In₄Al₄Sb₇As (Fmm2, No. 42) by PET-OMAD-S (machine-learned potential) => average volume per atom 30.8 Å^3/atom
M'-TaYO₄ (P2/c, No. 13), neutral point defect Hᵢ, 24-site supercell by DFT-PBEsol (remark: doubtful) => cell spin magnetic moment 0.993 μ_B, maximum local spin moment 0.391 μ_B
PbSnS2 (R-3m) by DFT-PBE => enthalpy of formation -0.47 eV atom⁻¹
SnPb₂GeS₄ (Pm, No. 6) by optB88-vdW => theoretical VBM–CBM gap 0.78 eV
cubic KBH₄ (F4̄3m, No. 216), (110) slab, 11.9 Å thick film by DFT-PBE => ionisation energy 6.46 eV
AlGaN₂ (Cm, No. 8) by DFT-PBEsol => length of lattice vector a 16.33 Å, b lattice parameter 3.147 Å, lattice constant c 5.096 Å
Zn2SeTe (P2), Br substituting for Se (site 1 of 2), 1 in 6 by DFT-PBE => theoretical largest energy gap near the Fermi level 0.771 eV, theoretical HOMO-LUMO gap 0.000 eV; vs measured: undoped ZnSe0.5Te0.5 (alloy, F-43m): band gap = 2.3 eV
rock-salt SrTe by MACE-MPA-0+D3(BJ) (machine-learned potential) => enthalpy of formation -1.77 eV atom⁻¹
sulvanite-type Cu3TaS4 (P-43m) by DFT (r2SCAN) => length of lattice vector a 5.495 Å, density 5.001 g cm⁻³, average nearest-neighbour interatomic distance 2.325 Å, average bond length from S to its 4 closest atoms 2.344 Å; vs measured: a = 5.514 Å (powder)
BiSb₃Te₆ (Cm, No. 8), neutral point defect V_Te (site 4 of 6), vs. pure elements, 30 atoms/cell by DFT (LDA) (remark: doubtful: it includes the strain energy of another functional's geometry) => E_f 1.69 eV
CoCu2S4 (Imma) by SevenNet-0 (machine-learned potential) => GH 24.59 GPa, VRH Young's modulus 68.17 GPa, maximum zone-centre phonon frequency ω_max of the modelled cell 376.2 cm-1, enthalpy of mixing ΔH_mix from the Fd3̄m end members Co₃S₄ and Cu₃S₄ -28.13 meV/atom, ν (Hill average) 0.386, vL (polycrystal) 5.342 km/s
zinc-blende BP (F4̄3m, No. 216), (110) slab, 9.6 Å thick film by WC => ionisation energy 5.57 eV
Ti₂LaKO₆ (I4̄2m, No. 121), (100) slab, 5.5 Å thick film by DFT (LDA) => ionisation energy 5.24 eV
Sn₂AsBr (Pmn2₁, No. 31) by r2SCAN+rVV10 (remark: doubtful: it includes the strain energy of another functional's geometry) => enthalpy of formation -0.42 eV atom⁻¹
SnGeSi₁₀ (Cm, No. 8), neutral point defect Geᵢ, vs. pure elements, 36 atoms/cell by PET-OMAD-S (machine-learned potential) => E_f 3.01 eV
Al₅GaN₆ (P3m1, No. 156), point defect Si_Al (site 3 of 5), 5% Si doping by HSE03 => theoretical largest energy gap near the Fermi level 4.069 eV, theoretical HOMO-LUMO gap 0.000 eV